Simulation summary

* Hf3NbO [Pm-3m]: r2SCAN+rVV10 total magnetic moment per atom 0.00 μB/atom
* orthorhombic HfTa3Ga2 [Fmm2]: r2SCAN total magnetic moment per atom 0.00 μB/atom
* cubic perovskite SrSnO3: HSE06 total magnetic moment per atom 0.00 μB/atom
* rhombohedral ZnCoFe4O8 [R3m]: r2SCAN+U total magnetic moment per atom 0.93 μB/atom [experiment: Co0.5Zn0.5Fe2O4 (alloy, Fd-3m): saturation moment per atom = 0.8286 μB (nanostructure, 4 K, VSM to 10 T)]
* rhombohedral Mo3N2 [R-3m]: PBEsol total magnetic moment per atom 0.00 μB/atom
* cubic Tl4Nb4O13 [F-43m]: r2SCAN total magnetic moment per atom 0.10 μB/atom
* kyanite (Al2SiO5) [P-1]: r2SCAN total magnetic moment per atom 0.00 μB/atom
* monoclinic W5Mo7 [P2/m]: r2SCAN total magnetic moment per atom 0.00 μB/atom
* CaFe2O4-type CaCo2O4: r2SCAN total magnetic moment per atom 0.00 μB/atom
* cubic In8As7N [F-43m]: r2SCAN total magnetic moment per atom 0.00 μB/atom
* cubic Ba24CrW7O48 [Fm-3m]: HSE06 total magnetic moment per atom 0.00 μB/atom
* monoclinic AlMoO3 [P2_1/m]: r2SCAN+U total magnetic moment per atom 0.00 μB/atom